- trigonal SrHfNb2O8 (space group P-3m1, #164): r2SCAN average volume per atom 17.0 Å^3/atom
- tetragonal Ga2CO (space group P-4m2, #115): LDA average volume per atom 11.9 Å^3/atom
- monoclinic TaMoPd10 (space group C2/m, #12): PET-OMat-S (machine-learned potential) average volume per atom 15.4 Å^3/atom
- monoclinic LiScCl4 (space group P2/m, #10): HSE06+D3 average volume per atom 23.4 Å^3/atom
- tetragonal TiZn2Sn (space group P4/mmm, #123): r2SCAN-L average volume per atom 16.7 Å^3/atom
- monoclinic CsRbLi2TiSe4 (space group P2, #3): PBEsol average volume per atom 28.6 Å^3/atom
- hexagonal SrAlSn (space group P-6m2, #187): LDA average volume per atom 27.5 Å^3/atom
- monoclinic Cu5Sn (space group P2/m, #10): r2SCAN+SOC average volume per atom 13.1 Å^3/atom
- KPt2Se3 (space group R-3m): r2SCAN average volume per atom 25.7 Å^3/atom
- tetragonal RbGaO2 (space group I-42d, #122): PBEsol average volume per atom 16.1 Å^3/atom
- orthorhombic ZrFe3Co2 (space group Imm2, #44): HSE06 average volume per atom 14.0 Å^3/atom
- cubic K2ScRuO6 (space group Fm-3m, #225): r2SCAN average volume per atom 12.6 Å^3/atom
- rhombohedral Al4BNSb4 (space group R3m, #160): HSE06 average volume per atom 22.8 Å^3/atom
- epsilon1-Cu3Ge (space group Pmmn, #59), uniaxial [001] strain of -1%: vdW-DF3-opt1 average volume per atom 12.3 Å^3/atom
- tetragonal CsSrAs (space group P4/nmm, #129): PET-OMAD-S (machine-learned potential) average volume per atom 39.8 Å^3/atom
- orthorhombic VOBr (space group Pmmn, #59): r2SCAN+D3(BJ) average volume per atom 18.0 Å^3/atom; vs experiment: volume 17.92 Å³/atom (diffraction)
- monoclinic V4CN (space group C2/m, #12): r2SCAN average volume per atom 10.6 Å^3/atom
- Li2GaAlSe4 (space group I-42m): r2SCAN average volume per atom 22.9 Å^3/atom
- cubic RhNiCuSi (space group F-43m, #216): r2SCAN average volume per atom 11.7 Å^3/atom
- rhombohedral RbCd4P2As (space group R-3m, #166): rev-vdW-DF2 average volume per atom 26.5 Å^3/atom
- B20 CoSi (space group P213), +3% uniaxial strain along [111]: MACE-MPA-0 (machine-learned potential) average volume per atom 10.9 Å^3/atom
- Zn6Te5S (space group Cm), +1% biaxial strain in the (001) plane: HSE06+D3(BJ) average volume per atom 25.8 Å^3/atom
- L21 YPd2Sn, at a pressure of 5 GPa: PET-OMAD-S (machine-learned potential) average volume per atom 18.0 Å^3/atom; vs experiment: YPd2Sn (Fm-3m) at ambient pressure: volume 18.81 Å³/atom (diffraction)
- orthorhombic Mg3MoAs4 (space group Pmn2_1, #31): HISS+SOC average volume per atom 25.9 Å^3/atom
- tetragonal Li2MgGeTe4 (space group I-4, #82): LDA average volume per atom 29.8 Å^3/atom
- Hf2Mn (space group I4/mmm): HSE03+SOC average volume per atom 18.1 Å^3/atom
- trigonal InAlN2 (space group P3m1, #156), at a pressure of 4 GPa: r2SCAN average volume per atom 12.6 Å^3/atom
- TiRuW2N4 (space group Pmm2): r2SCAN average volume per atom 10.3 Å^3/atom
- half-Heusler VNiSb, at a pressure of 2.5 GPa: MACE-MPA-0 (machine-learned potential) average volume per atom 16.8 Å^3/atom
- CaB2SnO6 (space group R-3c): r2SCAN average volume per atom 11.1 Å^3/atom; vs experiment: CaB2SnO6 (R-3): volume 10.96 Å³/atom (diffraction)
- Cu2ZnTiS2Se2 (space group Fmm2): r2SCAN+rVV10 average volume per atom 20.0 Å^3/atom
- orthorhombic TaV3CN (space group Imm2, #44): PET-OMAD-S (machine-learned potential) average volume per atom 11.5 Å^3/atom